Calculated properties

| Compound | Space group | System | experimental value | Theory | Remark | Static dielectric constant |
|---|---|---|---|---|---|---|
| BiTaO4 (bismuth orthotantalate) | I4_1/a | - | BiTaO4 (phase not stated): static permittivity = 43.5 (ceramic, microwave frequency) | DFT (r2SCAN) | - | 37.9 |
| Al3AsP2 | Pmm2 | - | - | DFT (PBEsol) | - | 10.9 |
| Al2AuCuO4 | P-6m2 | (1,1) superlattice | - | GAM | - | 10.8 |
| IrPTe | P2_13 | - | - | DFT (PBEsol) | - | 23.9 |
| Cs3RbS2 | P-4m2 | at 1 GPa | - | DFT (r2SCAN) | - | 6.2 |
| LiSeTeY | P3m1 | - | - | DFT (PBEsol) | - | 12.7 |
| In2N4ZnZr | I-4 | - | - | r2SCAN+D3(BJ) | - | 12.2 |
| delafossite copper aluminum dioxide | R-3m | +2% (10-10) biaxial strain | unstrained CuAlO2 (R-3m): static permittivity = 5.5 (single crystal, along c, polarized infrared reflectance) | DFT (LDA) | - | 9.7 |
| HfRhP | F-43m | - | - | DFT (PBEsol) | doubtful | 21.0 |
| CsCaP | P4/nmm | -1% biaxial strain in the (001) plane | - | DFT (r2SCAN) | - | 11.2 |
| C4Ge3Ti | P3m1 | - | - | DFT (PBEsol) | - | 15.4 |
| FO3SeY | P2_1/m | - | - | r2SCAN+D3(BJ)-ATM | - | 7.8 |
| CsKLi2O2 | Cm | - | - | DFT (PBEsol) | - | 11.2 |
| Sr2AlNbO6 | Fm-3m | +3% uniaxial strain along [111] | unstrained Sr2AlNbO6 (Fm-3m): static permittivity = 18.7 (polycrystal, 90 K, capacitance bridge) | DFT (r2SCAN) | - | 29.0 |
| Al3AsPSb | C222 | - | - | DFT (PBEsol) | doubtful | 12.2 |
| K2PtCl6-type rubidium hexachlorotitanate(IV) | - | - | - | r2SCAN+D3(BJ) | - | 6.7 |
| Ca3MgO4 | Cmmm | +0.8% uniaxial strain parallel to [001] | Ca3MgO4 (alloy, Fm-3m): static permittivity = 10 (film, 15 nm, capacitance-voltage) | DFT (PBEsol) | - | 19.0 |
| MgZnBe2Se4 | I-4 | - | - | SG4 | - | 8.7 |
| C2GeZr | P3m1 | - | - | DFT (PBEsol) | doubtful | 21.9 |
| half-Heusler TiIrSb | F-43m | - | - | DFT (PBEsol) | - | 25.9 |
| orthorhombic-I HfO2 | Pbca | - | HfO2 (phase not stated): static permittivity = 25 (gate dielectric) | DFT (PBEsol) | - | 21.4 |
| Be4O3S | P-43m | - | - | AM05 | - | 9.2 |
| alpha-PbO2-type germanium(IV) oxide | - | -0.75% (001) biaxial strain | unstrained GeO2 (phase not stated): static permittivity = 7.44 (in the basal plane, 298 K, infrared) | DFT (r2SCAN) | - | 12.6 |
| AuNa5O2Te | P4/mmm | - | - | DFT (PBEsol) | - | 7.8 |
| Na2Se3Ti | Imm2 | - | - | DFT (PBEsol) | - | 7.5 |
| K4SiGeP4 | I222 | - | - | DFT (PBEsol) | - | 10.8 |
| ordered MgS0.25Se0.75 | Pm-3m | -1.5% [001] uniaxial strain, lateral dimensions fixed | - | DFT (PBEsol) | - | 18.5 |
| ordered Mg0.5Cd0.5Te | Pmc2_1 | - | - | r2SCAN+D4 | - | 8.6 |
| F4O2Rb2Te | C2/m | - | - | DFT (PBEsol) | - | 7.8 |
| AgAlSe4Sn | I-4 | - | - | DFT (PBEsol) | doubtful | 11.6 |
| AlBeN2PSi | Cc | - | - | DFT (r2SCAN) | - | 11.0 |
| CaGeSe2 | Pm | - | - | DFT (PBEsol) | doubtful | 46.4 |